Computed values

Li₂ZnSnSe₄ (No. 7); PBE0; calculated Eg (direct) 3.27 eV; vs experimental value: band gap 2.0 eV (powder, diffuse reflectance)
KSb₅S₈ (No. 7); r2SCAN+D4; average volume per atom 26 Å^3/atom